According to optB86b-vdW, orthorhombic Co$_2$ZrSnH$_6$ in Amm2 (FM) has an electronic DOS in a window of about ±0.2 eV centered on the Fermi energy of 0.484 states/eV per atom and a spin polarization P close to the Fermi level of -2.87 %.
According to DFT-LDA, M'-yttrium tantalate in P2/c ((010) in-plane biaxial strain of +2%, no out-of-plane cell relaxation) (remark: doubtful) has a harmonic average of the effective mass of holes over crystal directions of 2.181 mₑ.
At the PET-OMat-S+D3(BJ) (machine-learned potential) level, monoclinic Ga$_4$AlPAs$_4$ in Cm shows a lowest Γ-point phonon frequency excluding acoustic modes (imaginary reported as negative) of 62.60 cm^-1.
According to DFT (PBE), cubic thallium hexachlorostannate in Fm$\bar{3}$m (under biaxial strain of +0.8% in the (110) plane) has a ρ of 4.485 g/cm³, a ⟨d$_{NN}$⟩ of 2.725 Å, a minimum distance from Tl to its nearest neighbors of 3.614 Å, a longest Tl–X distance (X = first-shell neighbor) of 3.680 Å and an out-of-plane strain normal to (110) of -0.566 %.
At the DFT (PBEsol) level, trigonal CdZnSSe in P3m1 (-2.4% uniaxial deformation along [0001]) (remark: without LO-TO splitting) shows a highest Γ-point phonon frequency of 286 cm^-1.
According to DFT-LDA, BaPbZr2O6 in Amm2 has an enthalpy of formation of -3.2 eV/atom.
At the CHGNet 0.3.0+D3(BJ) (machine-learned potential) level, low quartz (silica) (at 20 GPa) shows a cell volume per atom of 9 A^3/atom. Measurements on SiO2 (P3221) at ambient pressure find a volume of 12.55 Å³/atom (diffraction).
According to PET-OMat-S (machine-learned potential), Mo6PtAl in Pm-3 has a cell volume per atom of 16 A^3/atom.
At the DFT (PBEsol) level, WMoIrCu in Pmm2 shows an enthalpy of formation of 0.0 eV/atom.
According to vdW-DF2, rhombohedral Cd$_2$SeTe in R3m (under biaxial strain of +3% in the (0001) plane) (remark: without LO-TO splitting) has a highest Γ-point phonon frequency of 154 cm^-1.
According to DFT (PBE), orthorhombic TaNbP$_2$ in Imm2 ((010) in-plane biaxial strain of +2.4%, no out-of-plane cell relaxation) (remark: without LO-TO splitting) has a highest Γ-point phonon frequency of 369 cm^-1.
At the DFT (PBEsol) level, a 2D form of In$_2$TeSe (-2% in-plane uniaxial strain perpendicular to the shortest lattice vector) shows a lowest Γ-point phonon frequency excluding acoustic modes (imaginary reported as negative) of 33.18 cm^-1.
According to rVV10, tetragonal Cd$_4$SSe$_3$ in P4/mmm has a density of states at the Fermi level of 0.182 states/eV per atom.
According to DFT (PBEsol), monoclinic Pt$_2$ZrGeN$_4$ in Cm has an electronic DOS in a window of about ±0.2 eV centered on the Fermi energy of 0.477 states/eV per atom.
At the DFT-LDA level, monoclinic ZrMoSi$_4$ in P2 (-1.6% uniaxial deformation along [001]) shows a cell volume per atom of 14 A^3/atom.
At the DFT-LDA level, a 2D form of NbWReS$_6$ (+0.5% in-plane uniaxial strain perpendicular to the shortest lattice vector) shows a CBM depth below vacuum of 4.7 eV.